DFT results

In experiments on unstrained GaN (wurtzite, P63mc), the electronic permittivity is 5.35 (high-frequency) and the refractive index is 2.3 (infrared). At the r2SCAN+D4 level, rhombohedral GaN (gallium mononitride) [R3m] ((0001) in-plane biaxial strain of +1.6%) shows a lowest optical phonon frequency at Γ (imaginary shown as negative) of 91.24 cm-1, an average ε∞ of 5.553 and a static refractive index n(0) averaged over directions of 2.356.
According to DFT-r2SCAN, tetragonal TiSi₂C₃ [I4̄m2] (+0.75% strain applied along the [001] axis) has an a-axis length of 3.145 Å, a lattice parameter c of 13.71 Å, a ρ_calc of 3.430 g/cm^3, a mean NN distance of 1.920 Å, a shortest bond length from Ti to its first coordination sphere of 2.026 Å and a maximum first-shell Ti–neighbour separation r_max of 2.026 Å.
According to DFT-r2SCAN, hexagonal TaIrGe [P6̄m2] (at the lattice parameters of HfIrGe) has a bulk resistivity at room temperature of 41.5 μΩ·cm.
According to TASK, tetragonal CaAl₂Te₄ [I422] has an electron band mass of 0.33 m₀.
According to SevenNet-l3i5 (machine-learned potential), tetragonal GdFe₂Si₂ [I4/mmm] has a mean atomic volume of 15.2 Å^3/atom.
According to DFT-PBEsol, trigonal HfTaNbC₃ [P3m1] (+2.4% biaxial strain parallel to (112̄0), zero out-of-plane strain) (remark: doubtful: two programs disagree under PBEsol) has a total energy per atom referenced to zero strain of 28.36 meV atom⁻¹.
At the HISS level, orthorhombic V₅Fe [Cmmm] shows a DOS within ~0.2 eV of EF of 0.580 states/eV per atom.
At the DFT-PBEsol level, tetragonal RuCo₂NiSi₈ [P4/mmm] ((001) in-plane biaxial strain of +2%) (remark: doubtful) shows a total energy per atom referenced to zero strain of 3.267 meV atom⁻¹.
At the r2SCAN+rVV10 level, rhombohedral Ta₂CoAl₃ [R3̄m] (at 10 GPa) shows a mean atomic volume of 13.8 Å^3/atom.
At the PET-OMAD-S (machine-learned potential) level, Ga5PN2Sb2 [R3m] shows an elastic stiffness coefficient c44 of 26.60 GPa, a ν_VRH of 0.365, a longitudinal wave velocity of the polycrystalline aggregate of 4.241 km s⁻¹, a transverse elastic wave velocity in the polycrystal of 1.957 km s⁻¹ and a Debye temperature derived from elastic moduli of 244.8 K.
At the DFT-PBEsol level, B1 calcium monoselenide (uniaxially strained by +1.5% along [111], zero transverse strain) shows a total energy per atom referenced to zero strain of 1.491 meV atom⁻¹ and a stress along the uniaxial loading direction (positive for tension) of 1.307 GPa.
According to DFT-HSE06, FeIr3 [P63/mmc] (remark: not the ground state) has a mean atomic volume of 13.8 Å^3/atom.
According to DFT (LDA), BiSbO4 [I41/a] has an electron band mass of 0.71 m₀.
As measured, InP (F-43m) has a volume of 25.27 Å³/atom (diffraction). According to PET-MAD-S 1.6 (machine-learned potential), orthorhombic InP (indium monophosphide) [Cmc2₁] has a mean atomic volume of 25.7 Å^3/atom.
According to DFT (LDA), Pb3HgTe4 [R3m] (on the lattice of Cd3HgTe4) (remark: doubtful) has a DOS within ~0.2 eV of EF of 0.291 states/eV per atom.
According to GLLB-SC, InAlPSb [Pmm2] has a theoretical electronic band gap of 0.70 eV.